CaFeO₆Si₂ in C2/c / DFT-r2SCAN / V/N 11.2 Å³ per atom [expt.: volume = 11.27 Å³/atom (298 K, diffraction)]
MgS₄SnTl₂ in I4̄2m / r²SCAN+rVV10 / E_f -0.78 eV atom⁻¹
CuFPbSe in P4/nmm / DFT-r2SCAN / magnetic moment 0.00 Bohr magnetons per atom
Mo₂NbRh in P4₂/mmc / DFT-r2SCAN / V/N 15.8 Å³ per atom
LuO₆Sc₃ in R3 / DFT-HSE06 / theoretical E_g 6.20 eV
Cu₃Te₃Y in R3̄ / r²SCAN+rVV10 / V/N 23.4 Å³ per atom
Hf5Ga4 in P63/mcm / DFT-r2SCAN / V/N 18.7 Å³ per atom
B₄Gd₂Ir₁₁ in C2/m / DFT-r2SCAN / V/N 13.9 Å³ per atom